First-principles data

Experiment gives YbPd2Si (Pnma) a volume of 16.92 Å³/atom (298 K, diffraction). With r2SCAN, we obtain for YbPd2Si (Pnma) a cell volume per atom of 17.4 A^3/atom.